Calculations on ScSbSe3 (space group P2_1/m, No. 11) ([100] axis strained uniaxially by +1%) with HSE06+D3(BJ) yield a computed band gap of 1.0 eV.
With PET-OMat-S (machine-learned potential), we obtain for Ni2CuAl3 (space group Cmmm) (at 20 GPa) a lowest optical phonon at the zone centre (negative if imaginary) of 97.29 cm⁻¹.
Calculations on TiPdAl (space group P-62m, No. 189) with PBEsol yield a bulk modulus of 142 GPa.
With PBEsol, we obtain for Pb2PtSeS2 (space group C2/c, No. 15) a volume of 23 Å³ per atom.
With SCAN, we obtain for TaV2N3 (space group P6_3mc, No. 186) a density of states within about 0.4 eV of the Fermi level of 0.507 states/eV per atom.
In the lab, CdS (F-43m) shows a highest zone-centre phonon of 246 cm⁻¹ (film, 4.1 nm, 100 K, in situ resonant Raman). With HISS+SOC, we obtain for wurtzite cadmium sulfide (space group P6_3mc, No. 186) ([1-100] axis strained uniaxially by -0.75%) (remark: without LO-TO splitting) a highest zone-center phonon frequency of 308 cm⁻¹.
With HSE06, we obtain for TaTi2Mo3 (space group P4/mmm, No. 123) a density of states within about 0.2 eV of the Fermi level of 1.164 states/eV per atom.
Calculations on Ga2BrCl (space group Amm2, No. 38) with HSE06+D3(BJ) (remark: doubtful: it relaxed to a cell whose proportions differ from the given one's by over 8%) yield an energy of mixing from GaCl and GaBr in the Cmcm structure of 2.704 meV/atom.
With r2SCAN, we obtain for BaPbTe2 (space group R-3m, No. 166) a volume of 39 Å³ per atom.
Calculations on Na2PtIBr5 (space group P1, No. 1) with r2SCAN+D3(BJ) (remark: doubtful) yield a hole mass (harmonic mean over directions) of 3.567 m_e.
Calculations on CuAlGaO4 (space group Imma, No. 74) with r2SCAN (remark: doubtful: the cells may differ in a second way, such as a distortion that only some of them made, so their differences needn't come from the stated change) yield a volume of 10 Å³ per atom.
With BEEF-vdW, we obtain for RhCoAl2 (space group Fm-3m, No. 225) a volume of 13 Å³ per atom.